Calculated properties

Q: What does HSE06 give for Sr2Mg2As3 (space group C2/m)?
A: The calculated smallest direct gap is 1.09 eV and the calculated E$_{g}$ (with SOC) is 0.99 eV.

Task: estimate the HSE06 result for Na$_{2}$ZrI$_{6}$ (space group No. 148).
Answer: calculated smallest direct gap 2.67 eV and calculated E$_{g}$ (with SOC) 2.32 eV

Q: What does HSE06 give for RbCaBr3 (space group Pnma)?
A: The calculated smallest direct gap is 5.65 eV.

Task: estimate the HSE06 result for LiPbF3 (space group R3c).
Answer: calculated smallest direct gap 5.67 eV

Q: What does HSE06 give for Cu$_{3}$TaTe$_{4}$ (space group No. 215)?
A: The calculated smallest direct gap is 2.32 eV, the calculated E$_{g}$ (with SOC) is 1.74 eV, the calculated density is 6.69 g cm⁻³ and the decomposition energy (negative if stable) is -100 meV per atom.

Task: estimate the HSE06 result for RbDyCdSe$_{3}$ (space group No. 63) (remark: 4f levels left out).
Answer: calculated smallest direct gap 3.00 eV

Q: What does HSE06 give for barite-type BaMnO$_{4}$?
A: The calculated smallest direct gap is 1.93 eV, the calculated density is 4.59 g cm⁻³ and the decomposition energy (negative if stable) is 149 meV per atom.
Measurements on BaMnO4 (Pnma) find a density of 4.85 g/cm³ (298 K).

Task: estimate the r2SCAN result for BaRe$_{2}$O$_{8}$ (space group No. 164).
Answer: calculated smallest direct gap 4.50 eV

Q: What does HSE06 give for MgSnF$_{4}$ (space group No. 5)?
A: The calculated smallest direct gap is 4.49 eV.

Q: What does HSE06+D3 give for KYCdSe$_{3}$ (space group No. 63)?
A: The calculated smallest direct gap is 3.04 eV, the calculated E$_{g}$ (with SOC) is 2.86 eV, the calculated density is 4.92 g cm⁻³ and the decomposition energy (negative if stable) is 55 meV per atom.

Q: What does HSE06 give for MgZnSnO$_{4}$ (space group No. 74)?
A: The calculated smallest direct gap is 3.94 eV and the calculated E$_{g}$ (with SOC) is 3.94 eV.

Q: What does HSE06 give for Mg$_{2}$GaSbO$_{6}$ (space group No. 146)?
A: The calculated smallest direct gap is 5.25 eV and the calculated E$_{g}$ (with SOC) is 5.06 eV.

Task: estimate the r2SCAN result for CaMn$_{2}$Bi$_{2}$ (space group No. 164).
Answer: calculated smallest direct gap 0.94 eV and calculated E$_{g}$ (with SOC) 0.15 eV

Task: estimate the PBEsol result for Ga$_{2}$Al$_{4}$O$_{9}$ (space group No. 12).
Answer: calculated smallest direct gap 3.61 eV

Q: What does HSE06 give for RhI$_{3}$ (space group No. 12)?
A: The calculated smallest direct gap is 2.05 eV.
Experimentally, it has an optical gap of 1.2 eV (powder).

Q: What does HSE06 give for BiScSe$_{3}$ (space group No. 11)?
A: The calculated smallest direct gap is 1.76 eV, the calculated E$_{g}$ (with SOC) is 0.94 eV, the calculated density is 5.67 g cm⁻³ and the decomposition energy (negative if stable) is 20 meV per atom.

Task: estimate the HSE06 result for SrPd3O4 (space group Pm-3n).
Answer: calculated smallest direct gap 0.31 eV
Experimentally, it has a band gap of 0.22 eV (cubic NaPt3O4-type, ceramic, transport measurements).

Task: estimate the HSE06 result for AgSb$_{2}$Te$_{3}$Cl (space group No. 11).
Answer: calculated smallest direct gap 0.83 eV and calculated E$_{g}$ (with SOC) 0.38 eV

Q: What does HSE06 give for AlSe (space group No. 160)?
A: The calculated smallest direct gap is 2.94 eV.

Task: estimate the HSE06 result for BaPbSi$_{2}$O$_{6}$ (space group No. 63).
Answer: calculated smallest direct gap 5.64 eV

Task: estimate the HSE06 result for CuGeON (space group No. 26).
Answer: calculated smallest direct gap 2.89 eV, calculated E$_{g}$ (with SOC) 2.33 eV, calculated density 5.12 g cm⁻³ and decomposition energy (negative if stable) 67 meV per atom

Q: What does HSE06 give for ZnNiTe$_{3}$O$_{8}$ (space group No. 5)?
A: The calculated smallest direct gap is 4.58 eV, the calculated density is 5.54 g cm⁻³ and the decomposition energy (negative if stable) is 2 meV per atom.

Task: estimate the HSE06 result for InGaBr$_{3}$ (space group No. 14).
Answer: calculated smallest direct gap 3.70 eV

Q: What does HSE06 give for Al$_{2}$(SeO$_{4}$)$_{3}$ (space group No. 148)?
A: The calculated smallest direct gap is 5.81 eV, the calculated E$_{g}$ (with SOC) is 5.80 eV, the calculated density is 3.57 g cm⁻³ and the decomposition energy (negative if stable) is -19 meV per atom.
Experiment gives it a density of 3.56 g/cm³ (rhombohedral, powder).